{"formula": "F8Ga2Zr", "sg": "C2/m, #12", "xc": "evGW@r2SCAN", "theoretical band gap [eV]": 8.32}
{"formula": "FeIr3Zr4", "sg": "I4/mmm, #139", "xc": "DFT (r2SCAN)", "theoretical band gap [eV]": 0.00}
{"formula": "Cr4V3", "sg": "R-3, #148", "case": "external pressure of 5 GPa", "xc": "DFT (r2SCAN)", "theoretical band gap [eV]": 0.00}
{"formula": "C2Ti2W", "sg": "P4/mbm, #127", "xc": "vdW-DF2", "theoretical band gap [eV]": 0.00}
{"formula": "Sc2S2Se", "sg": "R-3m", "xc": "HSE06+D3(BJ)", "theoretical band gap [eV]": 2.65}
{"formula": "SnCd5SeTe5", "sg": "Cm", "xc": "hybrid DFT (HSE06)", "theoretical band gap [eV]": 0.00}
{"formula": "Te", "sg": "Pm-3m, #221", "xc": "GW (G0W0 from PBEsol)", "theoretical band gap [eV]": 0.00, "measured": "Te (hexagonal, P3121): band gap 0.33 eV"}
{"formula": "C6H8N2", "sg": "P21/c", "case": "at 1.5 GPa", "xc": "rVV10", "theoretical band gap [eV]": 2.29}
{"formula": "ScSe3Y", "sg": "P21/m, #11", "xc": "HSE12", "theoretical band gap [eV]": 2.01}
{"formula": "S2Se2Sn2Te2Ti", "sg": "C2/m, #12", "case": "-2% biaxial strain parallel to (100)", "xc": "rev-vdW-DF2", "theoretical band gap [eV]": 0.00}
{"formula": "AsB10N8P", "sg": "C222, #21", "xc": "hybrid DFT (HSE06)", "theoretical band gap [eV]": 1.06}
{"formula": "Hg3Mg3Se5Te", "sg": "P3m1, #156", "xc": "TM", "theoretical band gap [eV]": 0.00}
{"formula": "β-InSe", "sg": "P63/mmc", "case": "+1.12% shear strain between [11-20] and [1-100]", "xc": "HSE06+D3", "theoretical band gap [eV]": 1.27, "measured": "InSe (P63/mmc): band gap 1.34 eV (as the energy of the lowest free exciton, at 17 K, by optical absorption, on a single crystal)"}
{"formula": "Ge2NiPd", "sg": "P21/m, #11", "case": "-1.2% uniaxial deformation along [001]", "xc": "hybrid DFT (HSE06)", "theoretical band gap [eV]": 0.00}
{"formula": "ScNi2Pt2Au", "sg": "Imm2", "case": "+1.6% biaxial strain in the (001) plane", "xc": "hybrid DFT (HSE06)", "theoretical band gap [eV]": 0.00}
{"formula": "Mg2O6SbY", "sg": "R3, #146", "xc": "HSEsol", "theoretical band gap [eV]": 5.25}
{"formula": "CrRb3Te4", "sg": "I-43m, #217", "case": "-1.5% biaxial strain parallel to (001)", "xc": "hybrid DFT (HSE06)", "theoretical band gap [eV]": 0.00}
{"formula": "Li2RbSeTeTl", "sg": "Pm, #6", "case": "(001)-plane biaxial strain: +3%, cell clamped out of plane", "xc": "hybrid DFT (HSE06)", "theoretical band gap [eV]": 2.09}
{"formula": "Ag2AuPt", "sg": "R-3m, #166", "case": "+2.4% uniaxial deformation along [0001]", "xc": "DFT (r2SCAN)", "theoretical band gap [eV]": 0.00}
{"formula": "AgTi", "sg": "Pm-3m, #221", "xc": "DFT (r2SCAN)", "theoretical band gap [eV]": 0.00}
{"formula": "Ag6Pd", "sg": "R-3, #148", "xc": "r2SCAN+rVV10", "theoretical band gap [eV]": 0.00}
{"formula": "Lu2S3", "sg": "R-3m, #166", "xc": "MS1", "theoretical band gap [eV]": 2.59, "measured": "Lu2S3 (R-3c): band gap 3.44 eV (295 K, optical absorption edge)"}
{"formula": "Se", "sg": "C2/m", "xc": "rev-vdW-DF2", "theoretical band gap [eV]": 0.00, "measured": "Se (P3121): band gap 1.74 eV"}
{"formula": "BrCl3CrCu", "sg": "P1, #1", "xc": "r2SCANh", "remark": "not the ground state", "theoretical band gap [eV]": 1.43}